Computed values

Crystal & Symmetry & System & lab value & Method & Remark & Result \\
\hline
delafossite CoO2Pd(11-20) surface & - & 8.6 Å thin film & CoO2Pd (R-3m): work function = 7.8 eV (single crystal, (0001) face, scanning tunnelling microscopy) & DFT-PBEsol & - & electron work function 4.58 eV \\
rock salt CdO & - & Cl(O), site fraction 1/16 & - & PBE+D3(BJ) & - & theoretical HOMO-LUMO energy gap ΔE_HL 0.000 eV \\
orthorhombic ordered K0.6Na0.4Cl & Immm, #71 & - & - & PET-OMat-S+D3(BJ) (machine-learned potential) & - & polycrystalline shear modulus in the Voigt-Reuss-Hill approximation 11.38 GPa; E_Hill 28.96 GPa \\
orthorhombic ordered Ga0.2Al0.8Sb & Imm2, #44 & - & - & SevenNet-l3i5 (machine-learned potential) & - & volume 30.2 Å^3/atom \\
rhombohedral Bi & R-3m & - & - & DFT-r2SCAN & - & average DOS within approximately ±0.2 eV of the Fermi level 0.071 states/eV per atom \\
S5SeTa3 & - & 2D form & - & DFT-PBE & doubtful & average DOS within approximately ±0.4 eV of the Fermi level 0.617 states/eV per atom \\
tetragonal ordered Cd0.5Mg0.5Te & P-4m2, #115 & - & - & DFT-r2SCAN & - & harmonic average of the effective mass of holes over crystal directions 0.336 m_0 \\
SrNi2Ge2 & I4/mmm & (100) surface, 8.3 Å film & - & DFT-PBEsol & - & specific surface energy 1.17 J m⁻² \\
L12 LaTl3(111) surface & - & 5.5 Å thin film & - & SevenNet-0 (machine-learned potential) & - & specific surface energy 0.42 J m⁻² \\
cubic ordered YPtSn0.75Ge0.25 & P-43m, #215 & - & - & MACE-MPA-0 (machine-learned potential) & - & volume 24.5 Å^3/atom \\
monoclinic ordered AsSbSe1.5Te1.5 & Cm, #8 & - & - & PBE0@PBE & - & theoretical largest energy gap near the Fermi level 0.823 eV; theoretical HOMO-LUMO energy gap ΔE_HL 0.823 eV \\
monoclinic Al2As3Ga2N & C2, #5 & - & - & DFT-r2SCAN & - & m_e* 0.11 m_0 \\
NaSi2N3 & Cmc21 & Cd substituting for Na, 25% Cd & - & vdW-DF-C09 & doubtful & net spin magnetization integrated over the cell 0.245 μ_B; largest on-site spin moment 0.107 μ_B \\
SnGeSeS3 & Pm & - & - & optB88-vdW & - & mixing enthalpy with respect to P2/m SnGeSe4 and P2/m SnGeS4 4.064 meV per atom \\
Pt2Mo-type VNi2 & Immm & (010) surface, 7.0 Å film & - & PW91 & doubtful: it includes the strain energy of another functional's geometry & specific surface energy 3.04 J m⁻² \\
W4Se5Te3 & P3m1 & Sb substituting for W (site 2 of 4), 1 in 12 & - & PBE+D3(BJ) & - & unit-cell edge length a 3.400 Å; c-axis length 26.27 Å; average of the 6 shortest interatomic distances from the doping site 2.837 Å; change in cell volume per atom 2.223 % \\
cubic Al3CuSc4 & Im-3m, #229 & - & - & DFT-PBE & - & theoretical band gap E_g 0.00 eV \\
rhombohedral ordered K0.5Li0.5TaO3 & R3, #146 & V(O)⁰ (4-fold site), 30 atoms/cell & - & DFT-PBEsol & doubtful: the moment doesn't fit the electron count, so bands are partly filled on this k-mesh & net spin magnetization integrated over the cell 0.959 μ_B; largest on-site spin moment 0.053 μ_B \\
trigonal ordered Mg0.5Zn0.5Se & P3m1, #156 & - & - & DFT-PBE & - & theoretical band gap E_g 1.55 eV \\
ordered In0.5Ga0.5Se0.5Te0.5 & - & V(In)⁰ in a sheet, 36 atoms/cell & - & DFT-PBEsol & doubtful & electron work function 4.98 eV \\
monoclinic ordered AlP0.5Sb0.5(010) surface & Cm, #8 & 8.3 Å thin film & - & PET-MAD-S 1.6 (machine-learned potential) & - & specific surface energy 0.72 J m⁻² \\
L12 NbCo3 & Pm-3m & (111) surface, 8.3 Å film & - & DFT-PBEsol & - & average DOS within approximately ±0.2 eV of the Fermi level 1.588 states/eV per atom \\
Mg2CdZn3S6 & P3m1 & neutral S vacancy (site 6 of 6), 36-atom cell, from the pure elements & - & PBE+D3(BJ) & doubtful: it includes the strain energy of another functional's geometry & E_f 4.06 eV \\
trigonal GePt3Si2Ti3 & P3, #143 & - & - & DFT-PBE & - & theoretical HOMO-LUMO energy gap ΔE_HL 0.000 eV \\